DFT results

1. ordered W<sub>0.5</sub>Mo<sub>0.5</sub>Se<sub>2</sub> (P-3m1), neutral Se on the Mo site, 36-atom cell, μ<sub>i</sub> = μ<sub>i</sub>(pure element): PBE+D3(BJ) formation energy E<sub>f</sub> 4.9 eV
2. ordered TiMo<sub>0.5</sub>W<sub>0.5</sub>Ge<sub>2</sub>Si<sub>2</sub> (C2): r²SCAN cell volume per atom 15 Å3/atom
3. ScGaAlN<sub>3</sub> (P3m1): GGA-PBE (remark: doubtful: it includes the strain energy of another functional's geometry) ΔH<sub>f</sub> -1.1 eV/atom
4. cubic GeTe (Fm-3m), (100) face, film thickness 12.0 Å: GGA-PBE (remark: doubtful: the cells may differ in a second way, such as a distortion that only some of them made, so their differences needn't come from the stated change) ionisation energy 4.3 eV
5. WO3 (P4/nmm), neutral W interstitial, 32-atom cell, O-rich: LDA (remark: doubtful: it includes the strain energy of another functional's geometry) formation energy E<sub>f</sub> 13.3 eV
6. ZrPtSi<sub>2</sub> (Pmn2<sub>1</sub>): PET-OMat-S (machine-learned potential) lowest zone-center optical phonon frequency (negative if imaginary) 84.86 1/cm
7. Cu1 Mg1 O2(0 0 1) surface (I41/amd), 4.5 Å film: LDA average DOS within approximately ±0.2 eV of the Fermi level 0.340 states/eV per atom
8. YAl2Ge2 (P-3m1), (11-20) surface, 8.5 Å film: LDA average DOS within approximately ±0.2 eV of the Fermi level 0.587 states/eV per atom
9. 3R-WS<sub>2</sub> (R3m), nanosheet, N = 3 layers: rev-vdW-DF2 theoretical bandgap 1.2 eV [experimental value: WS2 (R3m): optical gap = 1.95 eV (film, 1 layer, 295 K, micro-photoluminescence peak)]
10. Ag2PbSnSe4 (I-4), In substituting for Sn, 1 in 4: GGA-PBEsol substitution energy E<sub>sub</sub> -0.2 eV
11. MgCo<sub>6</sub>P<sub>4</sub> (P-6m2): LDA average DOS within approximately ±0.4 eV of the Fermi level 0.592 states/eV per atom
12. TiC (R-3m), neutral vacancy on the Ti sublattice, biaxially strained by +3% in the (111) plane, supercell of 32 atoms, carbon-rich: GGA-PBEsol formation energy E<sub>f</sub> 7.2 eV